{"formula": "monoclinic Ni₇Co₂Mn₃", "sg": "P2/m", "xc": "MACE-MPA-0 (machine-learned potential)", "lowest ω_opt(Γ) (< 0 if imaginary) [cm-1]": 108.6}
{"formula": "tetragonal Al₉CuAgIr", "sg": "P4mm", "xc": "PBE", "formation enthalpy [eV/atom]": -0.14}
{"formula": "rhombohedral lithium antimonate", "sg": "R3̄", "xc": "PBEsol", "remark": "without LO-TO splitting", "ω_max(Γ) [cm-1]": 630}
{"formula": "HfWO5", "sg": "I4mm", "xc": "PBE", "formation enthalpy [eV/atom]": -2.57}
{"formula": "rhombohedral WZr₄C₅", "sg": "R3̄m", "xc": "MACE-MPA-0 (machine-learned potential)", "average volume per atom [A^3/atom]": 12.6}
{"formula": "MoNbTe₄", "case": "atomically thin sheet", "xc": "MS2", "E_vac − E_F [eV]": 5.15}
{"formula": "monoclinic Al₃Ga₅N₈", "sg": "Cm", "case": "+2.4% biaxial strain in the (001) plane", "xc": "PBE", "theoretical minimum direct energy gap [eV]": 2.201}
{"formula": "C16 NiZr₂", "sg": "I4/mcm", "xc": "PBE", "density of states N(E) averaged over approximately E_F ± 0.2 eV [states/eV per atom]": 1.092}
{"formula": "trigonal NbHf₂", "sg": "P3̄m1", "xc": "PBEsol", "density of states N(E) averaged over approximately E_F ± 0.2 eV [states/eV per atom]": 0.876}
{"formula": "orthorhombic NiPtFe₂", "sg": "Pmm2", "case": "-0.5% biaxial strain in the (010) plane", "xc": "r2SCAN", "density of states N(E) averaged over approximately E_F ± 0.2 eV [states/eV per atom]": 0.807, "Fermi-surface average of v_F [10⁵ m/s]": 3.249, "spin polarization near the Fermi level [%]": -65.51, "max. atomic spin moment m_s [μB]": 3.017}
{"formula": "trigonal GaYScN₃", "sg": "P3m1", "xc": "PBEsol", "hole effective mass (harmonic mean over directions) [m_0]": 0.625, "isotropic shear modulus μ (Hill approximation) [GPa]": 80.08, "E_Hill [GPa]": 211.3, "elastic tensor component C11 [GPa]": 347.1, "elastic tensor component C12 [GPa]": 140.0}
{"formula": "monoclinic PtHfS₄", "sg": "P2/m", "case": "-3.6% biaxial strain in the (100) plane, other dimensions held", "xc": "SevenNet-0+D3(BJ) (machine-learned potential)", "remark": "without LO-TO splitting", "ω_max(Γ) [cm-1]": 369}
{"formula": "4H-zinc sulfide", "xc": "mBJ", "electron effective mass m* [m_0]": 0.27, "observed": "ZnS (phase not stated): electron mass = 0.28 m_e (at Γ)"}
{"formula": "monoclinic WSnO₅", "sg": "Pm", "case": "-2.4% uniaxial strain along [001]", "xc": "PBE", "remark": "doubtful", "electron effective mass m* [m_0]": 0.60}
{"formula": "AsSbSeTe₂", "case": "atomically thin sheet", "xc": "r2SCAN", "IP [eV]": 5.06}
{"formula": "orthorhombic NiPtFeMn", "sg": "Pmmm", "case": "-2.4% biaxial strain in the (001) plane", "xc": "PBEsol", "maximum distance from Pt to its first-shell neighbors [Å]": 2.596, "(001) out-of-plane strain [%]": 2.343}
{"formula": "tetragonal Pb₂CoMnY₂", "sg": "P4̄m2", "xc": "MACE-MPA-0 (machine-learned potential)", "remark": "without LO-TO splitting", "ω_max(Γ) [cm-1]": 179}
{"formula": "trigonal MoVS₃Se", "sg": "P3m1", "case": "on the lattice of NbMoS3Se", "xc": "r²SCAN+rVV10", "theoretical bandgap [eV]": 0.00}
{"formula": "As2Te3", "case": "sheet, +1.2% biaxial strain in its plane", "xc": "PBE+D3(BJ)", "theoretical bandgap [eV]": 0.46}
{"formula": "hexagonal ScEr", "sg": "P6̄m2", "xc": "PET-OMat-S (machine-learned potential)", "average volume per atom [A^3/atom]": 27.7}
{"formula": "tetragonal IrCeKO₄", "sg": "I4mm", "xc": "PBEsol", "average volume per atom [A^3/atom]": 13.3}
{"formula": "monoclinic ZnMgO₂", "sg": "Cm", "case": "+0.75% biaxial strain in the (001) plane", "xc": "PBEsol", "maximum distance from O to its first-shell neighbors [Å]": 2.000, "(001) out-of-plane strain [%]": -0.829}
{"formula": "trigonal Cd₂SSe", "sg": "P3m1", "case": "+0.5% uniaxial strain along [11-20]", "xc": "PBEsol", "electron effective mass m* [m_0]": 0.08}
{"formula": "trigonal PbGe₅C₂", "sg": "P3m1", "case": "at 8 GPa", "xc": "GFN1-xTB (tight binding)", "density of states N(E) averaged over approximately E_F ± 0.2 eV [states/eV per atom]": 0.169}
{"formula": "hexagonal In₂ZnGd₂Li", "sg": "P6̄m2", "xc": "PBE", "average volume per atom [A^3/atom]": 24.0}
{"formula": "lead(II) oxide", "case": "atomically thin sheet, +3% biaxial strain in its plane", "xc": "PBEsol", "energy relative to the unstrained structure [meV per atom]": 11.64, "average in-plane stress σ_2D (+ tensile, − compressive) [N/m]": 1.464}
{"formula": "rhombohedral Au₃Fe₃O₈", "sg": "R32", "xc": "CHGNet 0.3.0 (machine-learned potential)", "average volume per atom [A^3/atom]": 13.3}
{"formula": "cubic Mn₃Pt", "sg": "Pm3̄m", "xc": "PBEsol", "remark": "not the ground state", "density of states N(E) averaged over approximately E_F ± 0.2 eV [states/eV per atom]": 1.206, "spin polarization near the Fermi level [%]": 15.64, "isotropic shear modulus μ (Hill approximation) [GPa]": 194.0, "E_Hill [GPa]": 476.8, "elastic tensor component C11 [GPa]": 471.4, "elastic tensor component C12 [GPa]": 204.2}
{"formula": "hexagonal lithium iodide", "sg": "P6₃mc", "xc": "PBE", "average volume per atom [A^3/atom]": 33.4, "observed": "LiI (Fm-3m): volume = 27.00 Å³/atom (diffraction)"}
{"formula": "chalcopyrite copper gallium diselenide", "case": "+0.5% uniaxial strain along [001]", "xc": "PET-OMAD-S+D3(BJ) (machine-learned potential)", "average volume per atom [A^3/atom]": 20.8, "observed": "unstrained CuGaSe2 (I-42d): volume = 21.76 Å³/atom (293 K, diffraction)"}
{"formula": "tetragonal Al₂CuRh", "sg": "P4/mmm", "case": "-1% biaxial strain in the (001) plane", "xc": "PBEsol", "density of states N(E) averaged over approximately E_F ± 0.2 eV [states/eV per atom]": 0.287, "Fermi-surface average of v_F [10⁵ m/s]": 7.366, "energy relative to the unstrained structure [meV per atom]": 1.380, "mean in-plane stress (negative in compression) [GPa]": -1.802}
{"formula": "tetragonal Hf₂BaSrO₆", "sg": "P4/mmm", "xc": "vdW-DF-cx", "average volume per atom [A^3/atom]": 14.2}